First-principles data

Task: estimate the r2SCAN+rVV10 result for a (30-1)-oriented Co₂Mn₃SiO₁₀(OH)₂ surface (space group P2/m).
Answer: ionization potential 6.4 eV

Q: What does r2SCAN+rVV10 give for MgSb₂S₄ (space group Pbam)?
A: The B0 is 19 GPa.

Task: estimate the r²SCAN result for ZrVGe2 (space group P-3m1).
Answer: largest site-resolved magnetic moment 1.42 μB, saturation magnetic polarisation Js 0.00 T, abs((N_↑ − N_↓)/(N_↑ + N_↓)) at EF 0.00 % and lowest energy among non-FM spin configurations, referenced to FM -18 meV per magnetic atom

Task: estimate the r2SCAN+rVV10 result for Mg₂Cd₃S₅ (magnesium cadmium sulfide) (space group Cmc2₁).
Answer: theoretical density 3.78 g/cm³, formation energy ΔEcp relative to the most competing phases 20 meV per atom and cohesive energy (E_coh) 3.43 eV/atom

Task: estimate the r²SCAN result for NiPd5Te (space group P4/mmm).
Answer: ΔEf -0.1 eV/atom

Q: What does r2SCAN+rVV10 give for Au₂Sn₂O₃ (gold tin oxide) (space group P-1)?
A: The theoretical density is 10.96 g/cm³, the formation energy ΔEcp relative to the most competing phases is 41 meV per atom, the cohesive energy (E_coh) is 4.53 eV/atom and the density of states at the Fermi level is 0.12 per eV per atom.

Q: What does r²SCAN give for Be₂AlGe₂N₅ (space group P2₁)?
A: The cohesive energy (E_coh) is 5.22 eV/atom.

As measured, ThNiSn (F-43m) has a volume of 23.35 Å³/atom (diffraction).
Task: estimate the r²SCAN result for ThNiSn (space group F-43m).
Answer: volume per atom 24 Å³/atom

Q: What does r²SCAN give for ScMoN2 (space group P63/mmc)?
A: The volume per atom is 10 Å³/atom.

Task: estimate the the RPA on the spins' coupling (on r2SCAN+U's orbitals) result for wurtzite MnO (u: 7.0).
Answer: energy of antiparallel relative to parallel spins in the random phase approximation -123 meV per magnetic atom and exchange coupling J through a single anion (RPA) -15.4 meV

Q: What does TASK give for Cs₅Ca₁₀Br₂Cl₂F₂₁ (space group C2/m)?
A: The theoretical energy difference ΔEg between the smallest direct and fundamental band gaps in TASK is 0.00 eV.

Q: What does r2SCAN+U+rVV10 give for MnWO4(SeO3) (space group R-3m)?
A: The largest site-resolved magnetic moment is 2.70 μB, the saturation magnetic polarisation Js is 0.00 T and the lowest energy among non-FM spin configurations, referenced to FM is -9 meV per magnetic atom.